Simulation summary

[DFT-PBE] MgSiO₃ [No. 12]: average volume per atom = 9.4 Å3/atom [experimental value: MgSiO3 (Pbca): volume 10.43 Å³/atom (diffraction)]
[DFT-PBE] Ge5Si [Imm2], (010) surface, 18.0 Å film, hydrogen-capped: E_vac − E_CBM = 3.79 eV
[DFT-PBE] InAl₂N₃ [No. 156], (112̄0) slab, 6.5 Å slab: ionization energy = 5.33 eV
[DFT-PBEsol] zinc-blende CdO, (110) slab, 9.0 Å slab: specific surface energy = 0.82 J/m^2 [experimental value: CdO (Fm-3m): mean surface energy 0.5 J/m² (rough surface enthalpy from heat of dissolution of powder, heat of solution calorimetry)]
[DFT-PBE] ordered Mg₀.₅Zn₀.₅O [No. 115], neutral missing zinc atom (v_{Zn}), periodic cell with 32 atoms: total magnetic moment per cell = 2 μ_B, largest on-site spin moment = 0.353 μ_B
[DFT-PBE] BaCd₂CSe [No. 156], iodine at the selenium position (I_{Se}), biaxially strained by -1% in the ordered crystal's own (0001) plane, 1 out of 6 (remark: doubtful: the moment doesn't fit the electron count, so bands are partly filled on this k-mesh): total magnetic moment per cell = 0.559 μ_B, largest on-site spin moment = 0.030 μ_B
[DFT-PBE] Au [No. 225] (remark: doubtful): density of states N(E) averaged over approximately E_F ± 0.4 eV = 0.348 states/eV per atom
[rev-vdW-DF2] SbSBr [Pnma]: computed largest eigenvalue gap in the neighborhood of the Fermi level = 1.635 eV, computed E_LUMO − E_HOMO = 1.635 eV [experimental value: band gap 2.22 eV (SbSI type)]
[DFT-r2SCAN] orthorhombic MgSiN₂ [No. 33] (remark: doubtful: it includes the strain energy of another functional's geometry): ΔH_f = -1.42 eV atom⁻¹
[DFT-PBE] zinc-blende InSb [F-43m], (110) surface, 7.0 Å film: average nearest-neighbor distance = 2.869 Å, slab thickness d between the centres of the outermost atoms = 5.234 Å, shortest interatomic distance d_min = 2.856 Å
[DFT-r2SCAN] Ba₂IrO₄ [No. 139], (001) slab, 19.6 Å slab: vacuum work function = 2.10 eV
[PBE+D3(BJ)] BiSbSeTe₂ [No. 12], two-dimensional (2D) nanosheet, 1L: cleavage energy E_cl = 0.45 J/m^2